Calculated properties

At the rSCAN level, a Te-for-Se substitution (Te_Se) (site 5 of 5) in monoclinic SnGe5SSe5 (Pm) (1 in every 10 substituted) shows a substitution energy E_sub of 0.4 eV. At the HSE06 level, a Zr-for-Cd substitution (Zr_Cd) in hexagonal cadmium telluride (1 in every 18 substituted) shows a theoretical largest gap near E_F of 1.401 eV and a largest local magnetic moment (spin contribution) of 1.220 μB. When CdTe (P63mc) is measured, the band gap is 1.47 eV (film, UV-Vis absorption). At the r2SCAN+rVV10 level, a Na-for-Ca substitution (Na_Ca) (4-fold site) in orthorhombic CaHfO3 (calcium hafnate) (Cmcm) (1 in every 8 substituted) shows a substitution energy E_sub of 5.1 eV. According to rSCAN, a neutral Sc vacancy in spinel MgSc2Se4 (Fd-3m) (28-atom cell, from the pure elements) (remark: doubtful: it includes the strain energy of another functional's geometry) has an E_f of 7.5 eV.